Calculated properties

Q: What does PET-OMat-S (machine-learned potential) give for Zr2Si in I4/mcm (-1.6% biaxial strain in the (001) plane) (remark: without LO-TO splitting)?
A: The highest zone-center phonon is 343 cm⁻¹.

Q: What does r2SCAN give for LaMn2Ge2N in Cmmm (+1% biaxial strain parallel to (001))?
A: The density of states within about 0.4 eV of the Fermi level is 0.497 states/eV per atom, the highest zone-centre vibration of the computed cell is 391.1 cm⁻¹, the largest spin moment on one atom is 3.179 μB, the energy relative to the unstrained cell is 2.083 meV/atom and the mean in-plane stress, positive in tension is 1.944 GPa.

Task: estimate the r2SCAN result for NaGeNO in Pmmn (remark: without LO-TO splitting).
Answer: highest zone-center phonon 695 cm⁻¹

Q: What does M11 give for CuAu-ordered copper aluminum disulfide?
A: The calculated smallest direct gap is 7.922 eV.
When CuAlS2 (chalcopyrite, I-42d) is measured, the band gap is 3.5 eV (direct).

Q: What does HSE06 give for Ca8N2Bi2TeSe in Amm2?
A: The lowest optical phonon at the zone centre (negative if imaginary) is 43.41 cm⁻¹.

Q: What does DD-RSH-CAM give for LiKSO4 in I-4?
A: The calculated band gap is 10.9 eV.

Task: estimate the revTPSS result for Sc2O in P-3m1.
Answer: density of states within about 0.2 eV of the Fermi level 0.935 states/eV per atom and mean Fermi velocity 2.491 10⁵ m/s

Task: estimate the HISS result for NbRuMo4 in Cmmm.
Answer: density of states within about 0.2 eV of the Fermi level 0.561 states/eV per atom

Task: estimate the HSE06 result for aluminum niobate in I-4m2 (initially of Imm2 symmetry).
Answer: calculated band gap 3.1 eV

Q: What does r²SCAN+D3(BJ) give for RbNaZnS2 in C2/c?
A: The mean electronic relative permittivity is 3.714 and the long-wavelength refractive index (mean over directions) is 1.927.

Task: estimate the r2SCAN result for LuMg5Pd3Zn3 in Imm2.
Answer: volume 17 Å³ per atom

Q: What does vdW-DF3-opt1 give for InGa3Te2S2 in P3m1 (at 3 GPa)?
A: The lowest optical phonon at the zone centre (negative if imaginary) is 29.21 cm⁻¹.

Task: estimate the r2SCAN result for FrTl2NbS4 in I-42m (uniaxially strained by -0.8% along [110]).
Answer: calculated band gap 2.8 eV

Q: What does SOGGA give for MgZn2O3 in P31m?
A: The formation energy is -1.8 eV per atom.

Task: estimate the MACE-MPA-0 (machine-learned potential) result for Pb2HfTiO6 in R3 (remark: doubtful: it relaxed to a cell whose proportions differ from the given one's by over 8%).
Answer: shear modulus (Hill average) 13.85 GPa, Young's modulus (Hill average) 35.00 GPa, elastic constant C11 127.7 GPa, elastic constant C12 42.91 GPa, elastic constant C13 2.65 GPa and elastic constant C33 9.67 GPa

Q: What does PBEsol give for AgAlSe2 in R-3m?
A: The volume is 23 Å³ per atom.
In experiments on AgAlSe2 (I-42d), the volume is 23.83 Å³/atom (diffraction).

Q: What does r2SCAN give for Cu2InBTe2Se2 in P1?
A: The volume is 23 Å³ per atom.

Q: What does r2SCAN give for MgHg4S4Se in R3m?
A: The formation energy is -0.5 eV per atom.

Task: estimate the PBEsol result for CdLa2N2 in I4/mmm.
Answer: resistivity times mean free path, ρλ (in the basal plane) 29.45 10⁻¹⁶ Ω m², resistivity times mean free path, ρλ (along c) 15.23 10⁻¹⁶ Ω m², Poisson's ratio (Hill average) 0.249, longitudinal speed of sound in a polycrystal 4.873 km/s, transverse speed of sound in a polycrystal 2.816 km/s and elastic Debye temperature 349.6 K

Q: What does PET-OMAD-S (machine-learned potential) give for Sc2InN3 in P21/m?
A: The volume is 12 Å³ per atom.

Q: What does PBEsol give for tungsten trioxide in P-421m (-0.75% biaxial strain parallel to (100))?
A: The lowest optical phonon at the zone centre (negative if imaginary) is 57.60 cm⁻¹.

Q: What does GW (G0W0 from r²SCAN) give for ScHfTaO6 in P42nm (+4.5% uniaxial strain along [100])?
A: The calculated band gap is 5.1 eV.

Task: estimate the PBEsol result for Na2Hf2O5 in C2/m (uniaxially strained by +1.5% along [100]).
Answer: static dielectric constant 8

Task: estimate the LDA result for BaFBr in P4/nmm (at the lattice parameters of SrFBr).
Answer: calculated smallest direct gap 4.189 eV
In experiments on unstrained BaFBr (P4/nmm), the band gap is 8.3 eV (excitation spectrum threshold).

Task: estimate the r2SCAN result for Sr2IrRuFe2Si4 in C222.
Answer: lattice constant a 5.758 Å, lattice constant b 10.65 Å, lattice constant c 5.760 Å, density 6.513 g/cm³ and mean distance to the nearest neighbour 2.523 Å

Q: What does r²SCAN-L give for HfTi2Au2NiAl3 in Amm2?
A: The density of states within about 0.2 eV of the Fermi level is 0.501 states/eV per atom.

Q: What does PBEsol give for K2AgNbO4 in I-4 (remark: without LO-TO splitting)?
A: The highest zone-center phonon is 795 cm⁻¹.

Q: What does HSE06 give for Ba3AlO in Pm-3m?
A: The calculated band gap is 0.0 eV.

Task: estimate the LDA result for V2Al in Cmcm (at 6 GPa).
Answer: density of states within about 0.2 eV of the Fermi level 0.899 states/eV per atom

Task: estimate the HISS result for ScPt2Zn3 in P6/mmm (+0.5% biaxial strain parallel to (0001)).
Answer: volume 16 Å³ per atom

Task: estimate the Stillinger-Weber (force field) result for HgZn2SeTe2 in P2 (remark: doubtful: it relaxed to a cell whose proportions differ from the given one's by over 8%).
Answer: volume 26 Å³ per atom

Q: What does r2SCAN give for ZnGa4P4S in R3m?
A: The formation energy is -0.6 eV per atom.